C8H18Cl4Si2 (P-1): theory against experiment

### Volume
| source | value | notes |
|---|---|---|
| r²SCAN+rVV10 | 11.24 Å³/atom | calculated |
| experiment | 11.92 Å³/atom | 150 K, diffraction |